* AlN4Sc3 (P4/mmm): r2SCAN elastic constant C33 418.8 GPa, elastic constant C44 190.8 GPa, Poisson's ratio (Hill average) 0.189, longitudinal speed of sound in a polycrystal 10.30 km/s, transverse speed of sound in a polycrystal 6.379 km/s, elastic Debye temperature 947.7 K
* r-BN (R3m): r2SCAN+rVV10 elastic constant C33 37.90 GPa, elastic constant C44 6.72 GPa, Poisson's ratio (Hill average) 0.217 [measured: BN (cubic, F-43m): Poisson's ratio 0.121 (298 K, isotropic aggregate average from single-crystal elastic constants)]
* alpha-trimagnesium diantimonide: BLYP+D3(BJ) elastic constant C33 92.28 GPa, elastic constant C44 21.65 GPa, Poisson's ratio (Hill average) 0.293, longitudinal speed of sound in a polycrystal 4.375 km/s, transverse speed of sound in a polycrystal 2.365 km/s, elastic Debye temperature 268.9 K [measured: longitudinal speed of sound 3.79 km/s, transverse speed of sound 1.98 km/s, Debye temperature 241 K (single crystal, calorimetric, T^3 term of low-temperature heat capacity)]
* GeSi3 (P-4m2): PBE elastic constant C33 141.0 GPa, elastic constant C44 70.16 GPa, Poisson's ratio (Hill average) 0.211, Vickers hardness (empirical estimate) 8.860 GPa, longitudinal speed of sound in a polycrystal 7.230 km/s, transverse speed of sound in a polycrystal 4.378 km/s
* Re2Se3Te (P-3m1): PBE+D3(BJ) elastic constant C33 71.59 GPa, elastic constant C44 24.18 GPa, Poisson's ratio (Hill average) 0.212
* CuAu-ordered GaInP2 (P-4m2): LDA elastic constant C33 120.3 GPa, elastic constant C44 55.07 GPa, Poisson's ratio (Hill average) 0.272, Vickers hardness (empirical estimate) 6.443 GPa, longitudinal speed of sound in a polycrystal 5.435 km/s, transverse speed of sound in a polycrystal 3.043 km/s
* gamma-In2S3 (P-3m1): PBE+D3(BJ) elastic constant C33 40.79 GPa, elastic constant C44 10.40 GPa, Poisson's ratio (Hill average) 0.282
* Br4PbSn (R-3m): r2SCAN+rVV10 elastic constant C33 18.80 GPa, elastic constant C44 6.78 GPa, Poisson's ratio (Hill average) 0.319
* S2Se2TeZn5 (I-4m2): PBEsol elastic constant C33 87.77 GPa, elastic constant C44 38.36 GPa, Poisson's ratio (Hill average) 0.309, longitudinal speed of sound in a polycrystal 4.548 km/s, transverse speed of sound in a polycrystal 2.389 km/s, elastic Debye temperature 283.5 K
* body-centered tetragonal carbon: r2SCAN elastic constant C33 1248 GPa, elastic constant C44 472.3 GPa, Poisson's ratio (Hill average) 0.108, Vickers hardness (empirical estimate) 66.91 GPa, longitudinal speed of sound in a polycrystal 17.35 km/s, transverse speed of sound in a polycrystal 11.50 km/s [measured: C (cubic, Fd-3m): Poisson's ratio 0.0704 (298 K); C (diamond, Fd-3m): Vickers hardness 10000 kgf/mm² (natural), longitudinal speed of sound 18 km/s (293 K), transverse speed of sound 12.8 km/s]
* Al2LaO6Y (P4/mmm): PBEsol elastic constant C33 376.0 GPa, elastic constant C44 153.2 GPa, Poisson's ratio (Hill average) 0.226, longitudinal speed of sound in a polycrystal 8.098 km/s, transverse speed of sound in a polycrystal 4.819 km/s, elastic Debye temperature 729.2 K
* In2PAs (P-4m2): r2SCAN+D3(BJ) elastic constant C33 93.64 GPa, elastic constant C44 43.07 GPa, Poisson's ratio (Hill average) 0.289, Vickers hardness (empirical estimate) 4.872 GPa, longitudinal speed of sound in a polycrystal 4.563 km/s, transverse speed of sound in a polycrystal 2.487 km/s
* Cd2MgS3 (P3m1): PBEsol elastic constant C33 94.28 GPa, elastic constant C44 15.35 GPa, Poisson's ratio (Hill average) 0.367, longitudinal speed of sound in a polycrystal 4.593 km/s, transverse speed of sound in a polycrystal 2.107 km/s, elastic Debye temperature 244.9 K
* Li6MoO6 (R-3): PBE elastic constant C33 151.1 GPa, elastic constant C44 67.27 GPa, Poisson's ratio (Hill average) 0.271, longitudinal speed of sound in a polycrystal 7.192 km/s, transverse speed of sound in a polycrystal 4.034 km/s, elastic Debye temperature 621.6 K
* AlGaN2 (R-3m): LDA elastic constant C33 617.4 GPa, elastic constant C44 157.5 GPa, Poisson's ratio (Hill average) 0.203, longitudinal speed of sound in a polycrystal 9.235 km/s, transverse speed of sound in a polycrystal 5.635 km/s, elastic Debye temperature 901.9 K
* wurtzite MgTe (P63mc): LDA elastic constant C33 60.24 GPa, elastic constant C44 10.09 GPa, Poisson's ratio (Hill average) 0.364, longitudinal speed of sound in a polycrystal 3.740 km/s, transverse speed of sound in a polycrystal 1.728 km/s, elastic Debye temperature 181.6 K